DFT results

* tetragonal ZnPd3In2 (P4/mmm): SevenNet-0 (machine-learned potential) lowest optical phonon frequency at Γ (imaginary shown as negative) 57.10 cm-1
* orthorhombic CdMgSSe (Pmm2), external pressure of 0.5 GPa: r2SCAN lowest optical phonon frequency at Γ (imaginary shown as negative) 65.73 cm-1, average κL at 300 K 9.578 W m-1 K-1, average lattice thermal conductivity of the isotopically pure crystal at 300 K 9.951 W m-1 K-1
* GaPbIO6 (P312), +1% biaxial strain in the (0001) plane, other dimensions held: HSE06 theoretical lowest direct band-gap energy E_dir 3.379 eV
* tetragonal AgCsBr2 (P4/mmm): r2SCAN+D3(BJ) theoretical energy gap 1.78 eV
* tetragonal Zn3CaSr2 (P4/mmm): LDA (remark: doubtful: it includes the strain energy of another functional's geometry) ΔEf -0.15 eV/atom
* monoclinic ScHOSe (P21/m): PBEsol ΔEf -1.88 eV/atom
* rhombohedral InSc2La2N5 (R3m): r2SCAN CBM effective mass 0.48 m_0
* tetragonal SrCsH2F (P4/mmm): CHGNet 0.3.0 (machine-learned potential) volume per atom 23.2 Å^3/atom
* cubic RuCa4 (Pm-3m): vdW-DF3-opt2 volume per atom 33.3 Å^3/atom
* trigonal Ti4CP2N (P-3m1): PET-OMAD-S (machine-learned potential) C44 186.6 GPa, νH 0.230, speed of sound (longitudinal, polycrystalline) 8.668 km/s, shear sound speed (polycrystalline) 5.134 km/s, Debye temperature ΘD from the average sound velocity 739.4 K
* rhombohedral zinc zirconate (R3c): MACE-MPA-0 (machine-learned potential) C44 56.58 GPa, νH 0.316, speed of sound (longitudinal, polycrystalline) 6.424 km/s, shear sound speed (polycrystalline) 3.333 km/s, Debye temperature ΘD from the average sound velocity 482.3 K
* orthorhombic PbHfGe2O8 (Pmmm): GW (G₀W₀@PBEsol) theoretical energy gap 1.61 eV
* tetragonal GaInPd2 (P4/mmm): N12 volume per atom 15.9 Å^3/atom
* purple plague (AuAl2) (Fm-3m), -1.5% biaxial strain in the (111) plane: optB86b-vdW volume per atom 18.0 Å^3/atom [expt.: unstrained AuAl2 (Fm-3m): volume 18.00 Å³/atom (diffraction)]
* trigonal GaIn2N2As (P3m1): PET-OMat-S (machine-learned potential) volume per atom 18.4 Å^3/atom
* tetragonal Ag2Mg2Ca (I4/mmm): HSE06 (remark: without LO-TO splitting) top zone-centre optical mode 266 cm-1
* Ba2Y2O5 (C2/m), -1.5% uniaxial strain along [100]: LDA theoretical energy gap 2.73 eV
* TaNb2Te6H3 (Cm): LDA (remark: doubtful) CBM effective mass 0.38 m_0
* trigonal Nb3Ta2CN4 (P3m1): MACE-MPA-0 (machine-learned potential) (remark: without LO-TO splitting) top zone-centre optical mode 532 cm-1
* tetragonal GaZn2BaSi (I4mm): HSE06 theoretical energy gap 0.00 eV
* Hf4VMo3Ga4 (I-42m): PET-OMat-S (machine-learned potential) volume per atom 17.4 Å^3/atom
* rhombohedral Ga2AuLa (R-3m), +3% biaxial strain parallel to (0001): r2SCAN density of states within about 0.2 eV of the Fermi energy 0.406 states/eV per atom, mean Fermi speed 6.061 10⁵ m/s, E_strain 20.13 meV atom⁻¹, mean biaxial stress (tension positive) 4.693 GPa
* cubic Rb2SCl6 (Fm-3m), ε_[111] = +1%, uniaxial: PBEsol E_strain 0.140 meV atom⁻¹, uniaxial stress (tension positive) 0.231 GPa
* CuGa4AlTe8 (P-42m): HSE06 theoretical energy gap 1.02 eV